First-principles data

tetragonal ScMg₃ in #129
functional: DFT-r2SCAN
V/N: 23.0 Å³ per atom

EuRu2CP in Cmcm
functional: DFT-r2SCAN
V/N: 15.0 Å³ per atom

orthorhombic BaCdZnF₆ in #63
functional: DFT-r2SCAN
V/N: 14.0 Å³ per atom

trigonal Tl₂Mg₂Te₃ in #164
functional: r²SCAN+rVV10
V/N: 32.5 Å³ per atom

Hf8Ni9Sn8 in F-43m
functional: DFT-r2SCAN
V/N: 18.1 Å³ per atom

orthorhombic Au₂Pb in #60
functional: DFT-r2SCAN
V/N: 21.6 Å³ per atom
measured: Au2Pb (Fd-3m): volume = 20.75 Å³/atom (diffraction)

LuPaO4 in P4/mmm
functional: DFT-r2SCAN
V/N: 12.6 Å³ per atom

ε-Cu₃Sb
functional: DFT-r2SCAN
V/N: 14.7 Å³ per atom

rhombohedral SrCa₄O₅ in #166
functional: DFT-r2SCAN
V/N: 14.4 Å³ per atom

monoclinic CoSbTe in #14
functional: r²SCAN+rVV10
V/N: 20.6 Å³ per atom

BaTh3Ir2Pt2 in Pmmn
functional: r²SCAN+rVV10
V/N: 24.8 Å³ per atom

spinel LiCrGeO₄ in #74
functional: r²SCAN+U
V/N: 9.9 Å³ per atom